We ran PET-OMAD-S (machine-learned potential) on GaAl2NAs2 [P3m1] (remark: without LO-TO splitting) and found that its highest phonon wavenumber at q = 0 (without LO–TO splitting) is 653 cm-1. When Ca4PTaS8 [C2/m] is calculated with SevenNet-l3i5 (machine-learned potential) (remark: without LO-TO splitting), the highest phonon wavenumber at q = 0 (without LO–TO splitting) is 379 cm-1. We ran rigid-ion Morse (force field) on the calcium zinc iron oxide CaZnFe4O8 [R3m] (remark: without LO-TO splitting) and found that its highest phonon wavenumber at q = 0 (without LO–TO splitting) is 829 cm-1. We ran DFT (PBE) on MgPb intermetallic [Pmma] (remark: without LO-TO splitting) and found that its highest phonon wavenumber at q = 0 (without LO–TO splitting) is 156 cm-1. When the nickel silicide NiSi [Pmmn] (+3.6% biaxial strain in the (010) plane, other dimensions held) is calculated with DFT (LDA) (remark: without LO-TO splitting), the highest phonon wavenumber at q = 0 (without LO–TO splitting) is 364 cm-1. In experiments on NiSi (Pnma), the highest zone-centre phonon is 398 cm⁻¹ (film, Raman scattering at room temperature). When an isolated sheet of bismuth indium selenide BiInSe3 (+1.6% biaxial strain in its plane) is calculated with DFT (r2SCAN) (remark: without LO-TO splitting), the highest phonon wavenumber at q = 0 (without LO–TO splitting) is 190 cm-1. We ran CHGNet 0.3.0 (machine-learned potential) on δ-WN [P-6m2] (+3% biaxial strain in the (0001) plane) (remark: without LO-TO splitting) and found that its highest phonon wavenumber at q = 0 (without LO–TO splitting) is 395 cm-1. We ran DFT (r2SCAN) on ordered In0.5Al0.5P0.5Sb0.5 [Pmm2] (remark: without LO-TO splitting) and found that its highest phonon wavenumber at q = 0 (without LO–TO splitting) is 364 cm-1. We ran PET-OMat-S (machine-learned potential) on the barium silicide BaSi2 [P4132] (on the lattice of SrSi2) (remark: without LO-TO splitting) and found that its highest phonon wavenumber at q = 0 (without LO–TO splitting) is 391 cm-1. As measured, BaSi2 (orthorhombic, Pnma) has a highest zone-centre phonon of 486 cm⁻¹ (film, Raman microscopy). We ran DFT (PBE) on dhcp Al [P63/mmc] (+1% biaxial strain in the (0001) plane) (remark: without LO-TO splitting) and found that its highest phonon wavenumber at q = 0 (without LO–TO splitting) is 312 cm-1. We ran MACE-MPA-0 (machine-learned potential) on the copper zinc oxide CuZn4O5 [R3m] (remark: without LO-TO splitting) and found that its highest phonon wavenumber at q = 0 (without LO–TO splitting) is 512 cm-1. We ran DFT (PBEsol) on the niobium phosphide NbP [I41md] (+0.75% biaxial strain in the (100) plane) (remark: without LO-TO splitting) and found that its highest phonon wavenumber at q = 0 (without LO–TO splitting) is 387 cm-1. In experiments on unstrained NbP (I41md), the highest zone-centre phonon is 391 cm⁻¹ (single crystal, Raman at room temperature). When MnIrNiIn intermetallic [F-43m] is calculated with PET-OMat-S (machine-learned potential) (remark: without LO-TO splitting), the highest phonon wavenumber at q = 0 (without LO–TO splitting) is 195 cm-1. When PbSi6C [P1] is calculated with PET-OMat-S (machine-learned potential) (remark: without LO-TO splitting), the highest phonon wavenumber at q = 0 (without LO–TO splitting) is 721 cm-1. When a sheet of InTe (on the lattice of InSe) is calculated with DFT (PBE) (remark: without LO-TO splitting), the highest phonon wavenumber at q = 0 (without LO–TO splitting) is 214 cm-1. We ran MACE-MPA-0+D3(BJ) (machine-learned potential) on Ce2CdSnO6 [R3] (remark: without LO-TO splitting) and found that its highest phonon wavenumber at q = 0 (without LO–TO splitting) is 595 cm-1.